DFT results

We ran DFT (PBEsol) on zircon-type LuPO$_{4}$ (+3% uniaxial strain along [001]) (remark: without LO-TO splitting) and found that its highest zone-center phonon frequency is 1032 cm⁻¹. When unstrained LuPO4 (I41/amd) is measured, the highest zone-centre phonon is 1069 cm⁻¹ (single crystal, polarized micro-Raman at room temperature).

When HgYCsF$_{6}$ (P312, #149) (+2% uniaxial strain along [0001]) is calculated with r2SCAN meta-GGA (remark: without LO-TO splitting), the highest zone-center phonon frequency is 445 cm⁻¹.

When Hf$_{5}$Sc (P-62m, #189) is calculated with r2SCAN meta-GGA (remark: without LO-TO splitting), the highest zone-center phonon frequency is 214 cm⁻¹.

We ran MACE-MPA-0 (machine-learned potential) on AuHg2GaTe4 (I-42m) (remark: without LO-TO splitting) and found that its highest zone-center phonon frequency is 159 cm⁻¹.

When MoCdSr$_{2}$O$_{6}$ (I4/m, #87) is calculated with r²SCAN+D3(BJ) (remark: without LO-TO splitting), the highest zone-center phonon frequency is 813 cm⁻¹.

When VAlGaInAs$_{4}$ (Pm, #6) is calculated with r2SCAN meta-GGA (remark: without LO-TO splitting), the highest zone-center phonon frequency is 346 cm⁻¹.

When Sn$_{2}$CaO$_{5}$ (C2/c, #15) is calculated with r²SCAN+D3(BJ)-ATM (remark: without LO-TO splitting), the highest zone-center phonon frequency is 794 cm⁻¹.

When GaInTe$_{3}$ (Cmc2$_{1}$, #36) (+4.5% uniaxial strain along [100]) is calculated with PET-MAD-S 1.6+D3(BJ) (machine-learned potential) (remark: without LO-TO splitting), the highest zone-center phonon frequency is 230 cm⁻¹.

When Sc2Ga3N5 (Imm2) (on the lattice of Sc2Al3N5) is calculated with r2SCAN meta-GGA (remark: without LO-TO splitting), the highest zone-center phonon frequency is 736 cm⁻¹.

We ran DFT-LDA on AgBr$_{3}$ (R-3m, #166) (remark: doubtful: it relaxed to a cell whose proportions differ from the given one's by over 8%; without LO-TO splitting) and found that its highest zone-center phonon frequency is 184 cm⁻¹.

When Ru2Pt (P-6m2) is calculated with HSE06 hybrid DFT (remark: without LO-TO splitting), the highest zone-center phonon frequency is 287 cm⁻¹.

We ran PET-OMat-S (machine-learned potential) on CoBa$_{2}$SbO$_{6}$ (Fm-3m, #225) (remark: not the ground state; without LO-TO splitting) and found that its highest zone-center phonon frequency is 620 cm⁻¹.

We ran DFT (PBEsol) on Sr2PbO4-type SnCd$_{2}$O$_{4}$ (remark: without LO-TO splitting) and found that its highest zone-center phonon frequency is 587 cm⁻¹.

We ran MACE-MPA-0 (machine-learned potential) on PbSrO$_{2}$ (Pmmn, #59) (remark: doubtful: it relaxed to a cell whose proportions differ from the given one's by over 8%; without LO-TO splitting) and found that its highest zone-center phonon frequency is 589 cm⁻¹.

When CrB-type WB (-0.5% uniaxial strain along [001]) is calculated with HSE06 hybrid DFT (remark: without LO-TO splitting), the highest zone-center phonon frequency is 683 cm⁻¹.

We ran DFT (PBEsol) on Al2In3N5 (Imm2) (remark: without LO-TO splitting) and found that its highest zone-center phonon frequency is 703 cm⁻¹.

When CdTiWO6 (P312) is calculated with B3LYP (remark: without LO-TO splitting), the highest zone-center phonon frequency is 802 cm⁻¹.

When ordered In$_{0.5}$Al$_{0.5}$P (I-42d, #122) (+3% biaxial strain in the (001) plane, other dimensions held) is calculated with DFT (PBEsol) (remark: without LO-TO splitting), the highest zone-center phonon frequency is 399 cm⁻¹.

We ran GAM on SrO$_{2}$ (Cmcm, #63) (-1% uniaxial strain along [100]) (remark: without LO-TO splitting) and found that its highest zone-center phonon frequency is 831 cm⁻¹. Experiment gives unstrained SrO2 (I4/mmm) a highest zone-centre phonon of 865 cm⁻¹ (powder, Raman).

When Ga$_{4}$Ta$_{4}$Sc$_{3}$Hf (I4mm, #107) (-4.5% uniaxial strain along [100], other dimensions held) is calculated with SevenNet-0 (machine-learned potential) (remark: without LO-TO splitting), the highest zone-center phonon frequency is 233 cm⁻¹.

We ran PET-MAD-S 1.6 (machine-learned potential) on hexagonal diamond Si (+1% uniaxial strain along [0001], other dimensions held) (remark: without LO-TO splitting) and found that its highest zone-center phonon frequency is 503 cm⁻¹. When unstrained Si (4-layer polytype, P63/mmc) is measured, the highest zone-centre phonon is 516 cm⁻¹ (powder, Raman at room temperature).

We ran DFT (PBEsol) on ordered HgS$_{0.4}$Te$_{0.6}$ (Imm2, #44) (remark: without LO-TO splitting) and found that its highest zone-center phonon frequency is 245 cm⁻¹.

When ZnCrNb$_{2}$ (P4/mmm, #123) is calculated with DFT (PBEsol) (remark: without LO-TO splitting), the highest zone-center phonon frequency is 262 cm⁻¹.

We ran DFT (PBEsol) on ordered Mg$_{0.75}$Zn$_{0.25}$O (Cmmm, #65) (-2% biaxial strain in the (001) plane) (remark: without LO-TO splitting) and found that its highest zone-center phonon frequency is 579 cm⁻¹.

We ran PET-OMat-S (machine-learned potential) on InCu$_{2}$TlCl$_{6}$ (R-3, #148) (remark: without LO-TO splitting) and found that its highest zone-center phonon frequency is 267 cm⁻¹.

When AlIr$_{2}$TiY (I-4m2, #119) is calculated with DFT (PBEsol) (remark: without LO-TO splitting), the highest zone-center phonon frequency is 360 cm⁻¹.

We ran DFT (PBEsol) on ordered Hf$_{0.5}$Ti$_{0.5}$Mo$_{3}$ (Cmmm, #65) (remark: without LO-TO splitting) and found that its highest zone-center phonon frequency is 289 cm⁻¹.

When AlFe$_{2}$Zr$_{2}$ (Immm, #71) is calculated with DFT (PBEsol) (remark: without LO-TO splitting), the highest zone-center phonon frequency is 351 cm⁻¹.

When ordered Cd$_{0.2}$Zn$_{0.8}$Se$_{0.8}$Te$_{0.2}$ (R3m, #160) (at 1 GPa) is calculated with Stillinger-Weber (force field) (remark: without LO-TO splitting), the highest zone-center phonon frequency is 331 cm⁻¹.

We ran DFT (PBEsol) on Pd2P (Fm-3m) (remark: without LO-TO splitting) and found that its highest zone-center phonon frequency is 279 cm⁻¹.

When Al$_{4}$NiPt$_{2}$Ru (Cmmm, #65) is calculated with DFT (PBEsol) (remark: without LO-TO splitting), the highest zone-center phonon frequency is 405 cm⁻¹.

We ran Stillinger-Weber (force field) on Zn$_{2}$HgSeTe$_{2}$ (Imm2, #44) (+0.5% uniaxial strain along [010]) (remark: without LO-TO splitting) and found that its highest zone-center phonon frequency is 301 cm⁻¹.